formula, symmetry, case, method, remark, result, observed
Zn3CdSeS2Te, Cm, -, PBEsol, -, atomic volume 23.4 Å3/atom, -
InGaN2, Pmn2_1, -, TPSSh, -, calculated E_gap 0.91 eV, "In0.5Ga0.5N (alloy, wurtzite, P63mc): band gap = 1.75 eV (film, 295 K, optical absorption)"
PdCs2Br3Cl, Amm2, -, LC-ωPBE, -, lowest zone-centre optic mode frequency (negative when imaginary) 48.67 1/cm, -
CoLuH6, R-3m, -, HSE06, -, calculated E_gap 2.16 eV, -
CuZn2CoMg2, C2/m, -, HSE06, -, ΔHf 0.01 eV per atom, -
Zn4HgSTe4, I-4, -, HSE06, -, calculated Eg^dir 1.728 eV, -
LaCu2BiO2Se2, P4mm, +0.5% biaxial strain in the (100) plane, r2SCAN, -, strain-induced change in total energy 0.412 meV per atom; mean in-plane stress σ∥ (positive = tensile) 0.734 GPa, -
RuO2, P42/mnm, -1.5% biaxial strain in the (110) plane, SevenNet-l3i5 (machine-learned potential), -, atomic volume 10.6 Å3/atom, unstrained RuO2 (P42/mnm): volume = 10.46 Å³/atom (diffraction)
NiFeZrSi2, I-4m2, -, PBEsol, -, elastic tensor component C33 329.6 GPa; elastic tensor component C44 115.5 GPa; ν (Hill average) 0.263; longitudinal sound speed in the polycrystalline material 7.209 km/s; polycrystalline transverse sound velocity 4.085 km/s; Debye characteristic temperature from elastic data 570.5 K, -
hexagonal CaH2, -, "input structure: Cmcm, No. 63", PBEsol, -, ΔHf -0.58 eV per atom, CaH2 (Pnma): formation enthalpy = -181 kJ/mol
SnK4GeSe2Te2, Pm, -, r2SCAN, -, atomic volume 37.8 Å3/atom, -
Al2GaBAs4, P3m1, in the GaAl2BP4 lattice, HSE06, -, calculated E_gap 1.02 eV, -
RhTa3, Pm-3n, -, r2SCAN, -, atomic volume 17.0 Å3/atom, -
Ni2Ti, Fd-3m, uniaxial [001] strain of -0.8%, PBEsol, without LO-TO splitting, ω_max(Γ) 423 1/cm, -
ScLuSi2O7, C2, -, vdW-DF-C09, doubtful: it includes the strain energy of another functional's geometry, mixing energy relative to Sc2Si2O7 and Lu2Si2O7 in the C2/m structure -1.696 meV per atom, -
LuZrTi2P2, I4mm, +1.5% biaxial strain in the (001) plane, MACE-MPA-0 (machine-learned potential), -, lowest zone-centre optic mode frequency (negative when imaginary) 110.7 1/cm, -
AgPt4La, P-6m2, -, PBEsol, -, bulk modulus K 180 GPa, -
Sn2HfS6, R-3, at 1.5 gigapascals, LDA, -, calculated Eg^dir 0.754 eV, -
Sc2Y2O, P4/mmm, -, BEEF-vdW, -, DOS within ~0.2 eV of EF 1.140 states/eV per atom; Hill-averaged shear modulus GH 42.89 GPa; E_VRH 106.4 GPa; elastic tensor component C11 98.44 GPa; elastic tensor component C12 33.62 GPa; elastic tensor component C13 58.91 GPa, -
PtNa2Se2, Cmc2_1, "[010] axis strained by +2.4%, remaining dimensions unchanged", GW (G₀W₀@r2SCAN), -, calculated E_gap 2.09 eV, -
Au2PSe4, I-42m, in the Cu2PSe4 lattice, r2SCAN, -, mean nearest-neighbour (NN) spacing 2.302 Å; mean Au-site bond distance (CN = 4) 2.506 Å, -
hexagonal MoTe2, -, uniaxial [1-100] strain of -1%, LDA, -, atomic volume 23.9 Å3/atom, unstrained MoTe2 (P63/mmc): volume = 24.96 Å³/atom (diffraction)
As2Se3, P-3m1, (0001)-plane biaxial strain: +0.8%, HSE06+D3, -, ε⊥ (normal to the (0001) plane) -0.524 %, -
ThSi2-type YSi2, I41/amd, +3% biaxial strain in the (110) plane, HSE06, -, calculated E_gap 0.00 eV, "unstrained YSi2 (phase not stated): band gap = 0 eV (metallic, no gap)"
CdBaF4, Cmcm, -, PBEsol, -, calculated E_gap 3.75 eV, -
FeLiI4, I-4, -, PET-OMat-S (machine-learned potential), not the ground state, atomic volume 43.3 Å3/atom, -
Sn4SiGe3, Cm, -, r2SCAN, -, ΔHf 0.07 eV per atom, -
Zn2BeS3, Imm2, at 6 gigapascals, r2SCAN+D3(BJ)-ATM, -, atomic volume 16.5 Å3/atom, -
HfNb3N4, Pmmm, -, PBEsol, -, DOS within ~0.2 eV of EF 0.443 states/eV per atom; Hill-averaged shear modulus GH 151.7 GPa; E_VRH 393.4 GPa; ν (Hill average) 0.297; longitudinal sound speed in the polycrystalline material 7.258 km/s; polycrystalline transverse sound velocity 3.903 km/s, -
PbCd3S4, Pm-3m, -, MACE-MPA-0 (machine-learned potential), -, Hill-averaged shear modulus GH 29.02 GPa; E_VRH 75.30 GPa; max. Γ phonon freq. (computed cell) 211.7 1/cm; ν (Hill average) 0.297; longitudinal sound speed in the polycrystalline material 4.011 km/s; polycrystalline transverse sound velocity 2.154 km/s, -
Al4Ca, I4/mmm, -, PBEsol+D3, -, atomic volume 20.5 Å3/atom, -
PbCdSr4P2As2, Pm, -, r2SCAN, -, lowest zone-centre optic mode frequency (negative when imaginary) 36.62 1/cm, -